We ran GGA-PBEsol on Na2AlBC2 (P-6m2) (at 6 GPa) and found that its ΔV/V0 is -6.643 %.
In the lab, HfO2 (Pbca) shows a = 5.06, b = 10.017, c = 5.228 Å (diffraction, on the paper's own axes). In the lab, HfO2 (phase not stated) shows a density of 10.108 g/cm³ (X-ray diffraction). When orthorhombic-I HfO2 is calculated with GGA-PBEsol, the unit-cell edge length a is 5.135 angstrom, the cell parameter along the b axis is 5.249 angstrom, the unit-cell edge length c is 10.07 angstrom, the density is 10.30 g/cm^3, the mean NN distance is 2.082 angstrom and the shortest distance between hafnium and a neighbouring atom is 2.041 angstrom.
When copper gallium oxide (CuGaO2) (R3m, No. 160) is calculated with LDA+U, the density of states within about 0.2 eV of the Fermi energy is 0.291 states/eV per atom and the Fermi velocity averaged over the Fermi surface is 1.848 10⁵ m/s.
When TaTiC2 (R-3m) (+1.2% uniaxial strain along [1-100]) is calculated with GGA-PBE, the unit-cell edge length c is 15.20 angstrom, the density is 9.712 g/cm^3, the mean NN distance is 2.201 angstrom, the distance from titanium to the closest atom in its first coordination shell is 2.195 angstrom, the maximum distance from Ti to its first-shell neighbors is 2.212 angstrom and the mean ε_trans is -0.250 %.
We ran GGA-PBE on GaAlNSb (R3m, No. 160) and found that its density of states within about 0.2 eV of the Fermi energy is 0.317 states/eV per atom and its Fermi velocity averaged over the Fermi surface is 5.213 10⁵ m/s.
When LiNiOS (R3m, No. 160) is calculated with RPBE, the volume is 12.1 Å^3/atom.
We ran GGA-PBEsol on lanthanum silver zinc arsenide (LaAgZnAs2) (P3m1, No. 156) (+1.8% [1-100]/[0001] shear strain) and found that its elastic strain energy is -0.165 meV atom⁻¹ and its shear stress component is -0.106 GPa.
We ran HSEsol on lutetium aluminum oxide (LuAlO3) (R32, No. 155) and found that its calculated Eg (direct) is 5.889 eV.